Simulation summary

HfRh3 (Pm-3m, No. 221), at 10 gigapascals; PET-OMat-S (machine-learned potential) (remark: without LO-TO splitting); ω_max(Γ) 223 1/cm
Al2NP (P3m1), -2% biaxial strain in the (11-20) plane; PET-OMAD-S (machine-learned potential) (remark: without LO-TO splitting); ω_max(Γ) 671 1/cm
BiSbTe3, two-dimensional crystal, biaxial strain ε∥ = +1.5%; SevenNet-0 (machine-learned potential) (remark: without LO-TO splitting); ω_max(Γ) 153 1/cm
2H-LiNbS2 (P63/mmc); vdW-DF (remark: without LO-TO splitting); ω_max(Γ) 447 1/cm
LuIn3 (Pm-3m, No. 221); revPBE (remark: without LO-TO splitting); ω_max(Γ) 131 1/cm
PtS (P42/mmc, No. 131), applied [110]–[001] shear of +5.4%; GFN1-xTB (tight binding) (remark: doubtful: it relaxed to a cell whose proportions differ from the given one's by over 8%; without LO-TO splitting); ω_max(Γ) 371 1/cm
ScN (F-43m), on the lattice of GaN; GGA-PBEsol (remark: without LO-TO splitting); ω_max(Γ) 694 1/cm; vs experiment: ScN (Fm-3m): highest zone-centre phonon = 340.7 cm⁻¹ (film, spectroscopic ellipsometry)
YGaAl2O6 (Pm, No. 6); SevenNet-0 (machine-learned potential) (remark: without LO-TO splitting); ω_max(Γ) 822 1/cm